Simulation summary

cadmium telluride (CdTe) | vdW-DF2 (remark: without LO-TO splitting) | highest phonon wavenumber at q = 0 (without LO–TO splitting) 119 cm-1 [expt.: highest zone-centre phonon 141 cm⁻¹ (Raman scattering)]